Computed values

PET-OMAD-S (machine-learned potential) gives zinc blende GaAs (F-43m) an atomic volume of 22.7 Å³/atom. Measurements on GaAs (F-43m) find a volume of 22.59 Å³/atom (diffraction).
PET-OMat-S (machine-learned potential) gives orthorhombic W2TaMo intermetallic (Ama2) an aggregate shear-wave velocity V_S of 2.549 km s⁻¹ and a Debye temperature derived from elastic moduli of 331.3 K.